{"formula": "CuIn", "sg": "R-3m", "case": "at 10 GPa", "xc": "DFT (PBEsol)", "volume [Å³ per atom]": 15.9}
{"formula": "Hf1 S1 Se1", "sg": "#156", "xc": "rev-vdW-DF2", "volume [Å³ per atom]": 23.4}
{"formula": "Hf1 Re1 V1", "sg": "#74", "xc": "PET-OMAD-S (machine-learned potential)", "volume [Å³ per atom]": 16.3}
{"formula": "S1 Te2 Zn3", "sg": "#21", "case": "(001)-plane biaxial strain: -1.2%", "xc": "DFT (PBEsol)", "volume [Å³ per atom]": 24.4}
{"formula": "Mg2 O5 Zn3", "sg": "#119", "xc": "DFT-LDA", "volume [Å³ per atom]": 11.6}
{"formula": "Rb2CaSnIBr5", "sg": "Pmmm", "xc": "PET-OMat-S+D3(BJ) (machine-learned potential)", "volume [Å³ per atom]": 39.1}
{"formula": "F5 Fe2 Li1 O1", "sg": "#7", "xc": "PBE+U", "volume [Å³ per atom]": 11.4}
{"formula": "TiHfCN", "sg": "R3m", "xc": "DFT (PBE)", "volume [Å³ per atom]": 11.0}
{"formula": "antifluorite Rb2S", "case": "at 3 GPa", "measured": "Rb2S (Fm-3m) at ambient pressure: volume = 37.31 Å³/atom (diffraction)", "xc": "DFT (PBE)", "volume [Å³ per atom]": 34.9}
{"formula": "Mo1 N2 W1", "sg": "#44", "case": "(010)-plane biaxial strain: -0.8%", "xc": "PET-OMAD-S (machine-learned potential)", "volume [Å³ per atom]": 9.8}
{"formula": "Ga1 S1", "sg": "#160", "measured": "Ga1 S1 (P63/mmc): volume = 21.57 Å³/atom (diffraction)", "xc": "PET-MAD-S 1.6+D3(BJ) (machine-learned potential)", "volume [Å³ per atom]": 21.3}
{"formula": "Ge3 Si2 Sn1", "sg": "#8", "case": "Cm-ordered, unlike-pair fraction 44%", "xc": "DFT (PBEsol)", "volume [Å³ per atom]": 23.6}
{"formula": "Ge1 Si5", "sg": "#12", "case": "(100)-plane biaxial strain: +2.4%", "xc": "DFT (PBEsol)", "volume [Å³ per atom]": 21.1}
{"formula": "Na1 O1", "sg": "#189", "measured": "volume = 12.40 Å³/atom (diffraction)", "xc": "DFT (PBE)", "volume [Å³ per atom]": 12.8}
{"formula": "Si2 Ti1 Zr1", "sg": "#65", "xc": "DFT (PBE)", "volume [Å³ per atom]": 16.4}
{"formula": "Al2 O6 Pb1 Zr1", "sg": "#121", "xc": "DFT (PBE)", "volume [Å³ per atom]": 10.6}